{"formula": "SnS (tin monosulfide)", "sg": "P6₃mc", "xc": "r2SCAN", "cell volume per atom [Å³ per atom]": 30.8, "measured": "SnS (Pnma): volume 24.19 Å³/atom (diffraction)"}
{"formula": "low-temperature orthorhombic lanthanum cuprate", "case": "(001) plane strained biaxially by +3%", "xc": "SevenNet-l3i5 (machine-learned potential)", "cell volume per atom [Å³ per atom]": 14.3, "measured": "unstrained La2CuO4 (Cmce): volume 13.63 Å³/atom (diffraction)"}
{"formula": "SrSnO3", "sg": "Imma", "case": "+1.2% uniaxial strain along [010]", "xc": "rigid-ion Morse (force field)", "cell volume per atom [Å³ per atom]": 13.5, "measured": "unstrained SrSnO3 (Pnma): volume 13.13 Å³/atom (diffraction)"}
{"formula": "hexagonal barium titanium selenide", "xc": "PET-OMat-S (machine-learned potential)", "cell volume per atom [Å³ per atom]": 26.4}
{"formula": "Ce₂LiCuO₂S₂", "sg": "P2₁/m", "xc": "PBEsol", "cell volume per atom [Å³ per atom]": 15.6}
{"formula": "zinc hafnium oxide (ZnHfO₃)", "sg": "I4/mcm", "xc": "LDA", "cell volume per atom [Å³ per atom]": 11.8}
{"formula": "Cr3Si-type V₃Pt", "case": "external pressure of 1.5 GPa", "xc": "TM", "cell volume per atom [Å³ per atom]": 13.6, "measured": "V3Pt (Pm-3n) at ambient pressure: volume 13.95 Å³/atom (diffraction)"}
{"formula": "Hf₂STe₃", "sg": "C2/m", "case": "(100) plane strained biaxially by +1%", "xc": "r2SCAN+D3(BJ)", "cell volume per atom [Å³ per atom]": 30.6}